At the r2SCAN+U level, orthorhombic sodium ferrite (NaFeO2) (space group Pmc21) shows a maximum on-site magnetic moment of 3.70 μ_B, a saturation magnetization of 0.00 T and an E(lowest non-FM order) − E(FM) of -268 meV per magnetic atom. Experiment gives NaFeO2 (R-3m) a saturation moment per atom of 1.25 μB (in a saturating field, pulsed-field magnetization to 25 T). Experiment gives NaFeO2 (β, Pna21) an ordered moment of 4.2 μB (for Fe, 290 K). At the r2SCAN meta-GGA level, tetragonal SnMnCa3Te2 (space group P4/nmm) shows a maximum on-site magnetic moment of 4.14 μ_B, a saturation magnetization of 0.00 T and an E(lowest non-FM order) − E(FM) of -233 meV per magnetic atom. At the r2SCAN+U level, CuZnFe4O8 (space group Cm) shows a maximum on-site magnetic moment of 3.96 μ_B, a saturation magnetization of 0.86 T and an E(lowest non-FM order) − E(FM) of -116 meV per magnetic atom. Experiment gives Cu0.5Zn0.5Fe2O4 (alloy, Fd-3m) a saturation moment per atom of 0.671 μB. At the r2SCAN+rVV10 level, monoclinic CrCa4Se5 (space group C2/m) shows a maximum on-site magnetic moment of 3.56 μ_B, a saturation magnetization of 0.00 T and an E(lowest non-FM order) − E(FM) of -4 meV per magnetic atom. At the GGA-PBE level, orthorhombic Fe2V5B12 (space group Immm) shows a maximum on-site magnetic moment of 0.95 μ_B, a saturation magnetization of 0.15 T, an absolute value of the spin polarization at EF of 21 % and an E(lowest non-FM order) − E(FM) of 1 meV per magnetic atom. According to r2SCAN meta-GGA, double perovskite IrFeSr2O6 (space group C2/m) has a maximum on-site magnetic moment of 3.80 μ_B, a saturation magnetization of 0.67 T, an absolute value of the spin polarization at EF of 100 % and an E(lowest non-FM order) − E(FM) of 9 meV per magnetic atom. At the r2SCAN+U+rVV10 level, monoclinic FeNiK2Cl6 (space group P21/c) shows a maximum on-site magnetic moment of 3.56 μ_B, a saturation magnetization of 0.00 T and an E(lowest non-FM order) − E(FM) of -80 meV per magnetic atom. According to r2SCAN meta-GGA, orthorhombic Ga6Fe4Mn2Sc (space group Immm) has a maximum on-site magnetic moment of 2.92 μ_B, a saturation magnetization of 0.83 T, an absolute value of the spin polarization at EF of 41 % and an E(lowest non-FM order) − E(FM) of 28 meV per magnetic atom. According to r2SCAN meta-GGA, tetragonal Tl3La5 (space group I4/mcm) has a maximum on-site magnetic moment of 0.25 μ_B, a saturation magnetization of 0.05 T, an absolute value of the spin polarization at EF of 37 % and an E(lowest non-FM order) − E(FM) of 30 meV per magnetic atom. At the r2SCAN meta-GGA level, orthorhombic dimanganese boride (Mn2B) (space group Pnma) shows a maximum on-site magnetic moment of 2.91 μ_B, a saturation magnetization of 0.00 T, an absolute value of the spin polarization at EF of 0.0 % and an E(lowest non-FM order) − E(FM) of -84 meV per magnetic atom. At the r2SCAN meta-GGA level, rhombohedral U2CaN4 (space group R-3m) (remark: the magnetic order is undecided) shows a maximum on-site magnetic moment of 0.90 μ_B, a saturation magnetization of 0.24 T, an absolute value of the spin polarization at EF of 100 % and an E(lowest non-FM order) − E(FM) of 2 meV per magnetic atom. At the r2SCAN meta-GGA level, trigonal Mo2VRbO8 (space group P-3m1) (remark: the magnetic order is undecided) shows a maximum on-site magnetic moment of 1.39 μ_B and a saturation magnetization of 0.11 T. According to r2SCAN+U, Li2FeSiO4 (space group Pc) has a maximum on-site magnetic moment of 3.32 μ_B, a saturation magnetization of 0.00 T and an E(lowest non-FM order) − E(FM) of -3 meV per magnetic atom. At the r2SCAN meta-GGA level, orthorhombic yttrium nickelate (YNiO3) (space group Pnma) shows a maximum on-site magnetic moment of 0.94 μ_B, a saturation magnetization of 0.22 T, an absolute value of the spin polarization at EF of 100 % and an E(lowest non-FM order) − E(FM) of 27 meV per magnetic atom. As measured, YNiO3 (monoclinic distorted perovskite, insulating state, P21/c) has an ordered moment of 0.7 μB (powder, for Ni). At the r2SCAN+U level, tetragonal MnNaCs2Cl6 (space group I4/mmm) shows a maximum on-site magnetic moment of 3.80 μ_B, a saturation magnetization of 0.17 T and an E(lowest non-FM order) − E(FM) of 5 meV per magnetic atom. According to r2SCAN meta-GGA, cubic CrPtKF6 (space group F-43m) has a maximum on-site magnetic moment of 2.50 μ_B, a saturation magnetization of 0.42 T and an E(lowest non-FM order) − E(FM) of 32 meV per magnetic atom. According to GGA-PBE, Rb4EuSi2Se6 (space group C2) has a maximum on-site magnetic moment of 6.87 μ_B, a saturation magnetization of 0.19 T and an E(lowest non-FM order) − E(FM) of 0.0 meV per magnetic atom. At the r2SCAN+rVV10 level, monoclinic sodium cobalt orthosilicate shows a maximum on-site magnetic moment of 2.42 μ_B, a saturation magnetization of 0.00 T and an E(lowest non-FM order) − E(FM) of -1 meV per magnetic atom. Experiment gives Na2CoSiO4 (phase not stated) an ordered moment of 2.7 μB (for Co, 1.2 K). At the r2SCAN+U level, tetragonal U2Ni2Mg4O11 (space group I4/mmm) shows a maximum on-site magnetic moment of 1.62 μ_B, a saturation magnetization of 0.00 T and an E(lowest non-FM order) − E(FM) of -38.5 meV per magnetic atom. According to r2SCAN meta-GGA, orthorhombic MnCs2S2 (space group Ibam) has a maximum on-site magnetic moment of 4.11 μ_B, a saturation magnetization of 0.00 T and an E(lowest non-FM order) − E(FM) of -149 meV per magnetic atom. At the r2SCAN meta-GGA level, rhombohedral chromium monoxide (CrO) (space group R-3m) shows a maximum on-site magnetic moment of 2.89 μ_B, a saturation magnetization of 0.00 T, an absolute value of the spin polarization at EF of 0.0 % and an E(lowest non-FM order) − E(FM) of -193 meV per magnetic atom. According to r2SCAN meta-GGA, tetragonal V2PdS4 (space group I-4m2) has a maximum on-site magnetic moment of 1.54 μ_B, a saturation magnetization of 0.00 T and an absolute value of the spin polarization at EF of 0.0 %. According to r2SCAN+U, Ba2FeWO6 (space group P-6m2) has a maximum on-site magnetic moment of 3.93 μ_B, a saturation magnetization of 0.00 T and an E(lowest non-FM order) − E(FM) of -7 meV per magnetic atom. In the lab, Ba2FeWO6 (I4/m) shows an ordered moment of 3.49 μB (for Fe, 10 K, neutron powder diffraction). At the GGA-PBE level, hexagonal MnCrGeC (space group P63mc) shows a maximum on-site magnetic moment of 1.45 μ_B, a saturation magnetization of 0.27 T, an absolute value of the spin polarization at EF of 84 % and an E(lowest non-FM order) − E(FM) of 16 meV per magnetic atom.